Computed values

## Li2BaSnSe4 in I-42m, #121
DFT-r2SCAN results
density: 4.45 g/cm³
energy above competing phases: -34 meV/atom
cohesive energy: 3.69 eV/atom

## Cu3Co4O12 in Im-3, #204, non-spin-polarized
DFT-PBE results
bulk modulus: 207 GPa

## Ba2SrI6 in P-6, #174
r²SCAN+rVV10 results
density: 5.14 g/cm³
energy above competing phases: 19 meV/atom
cohesive energy: 3.71 eV/atom

## Mn3As2 in Ibam, #72
DFT-r2SCAN results
net magnetic moment: 0.00 μB per atom
observed: Mn3As2 (C2/m): saturation moment per atom 0.1938 μB (magnetometry)

## Na2PdH6 in P-3m1
DFT-r2SCAN results
formation energy: -0.19 eV per atom

## Hf5Be2P in I4/mcm
DFT-r2SCAN results
largest atomic moment: 0.55 μB
magnetisation: 0.34 T
size of the spin polarisation at Fermi level: 29 %
lead of parallel spins over the best other order: 9 meV per magnetic atom

## EuMg in Pm-3m, #221
DFT-r2SCAN results
net magnetic moment: 0.00 μB per atom

## Rb4PdBr2 in P4/mmm
r²SCAN+rVV10 results
formation energy: -0.89 eV per atom

## Cs2AgScCl6 in Fm-3m
DFT-HSE06 results
computed least direct gap: 4.92 eV

## YZn3N3 in R-3m, #166
DFT-HSE06 results
formation energy: -0.51 eV per atom

## Sr2VH2O2 in I4/mmm, #139
r²SCAN linear response, mean field results
mean-field Néel temperature by linear response: 629 K

## CsNaPtAs2 in Cmcm
r²SCAN+rVV10 results
formation energy: -0.60 eV per atom

## Na2ZnS2 in Ibam, #72
DFT-HSE06 results
computed least direct gap: 3.49 eV
density: 2.74 g/cm³

## RbPdAuCl4 in Pnma
DFT-r2SCAN results
computed band gap: 1.73 eV

## Bi2RhTe3Cl3 in P31m
r²SCAN+rVV10 results
density: 6.10 g/cm³
energy above competing phases: 111 meV/atom
cohesive energy: 3.14 eV/atom

## Cs2NaAlSb2 in Ibam, #72
DFT-r2SCAN results
formation energy: -0.64 eV per atom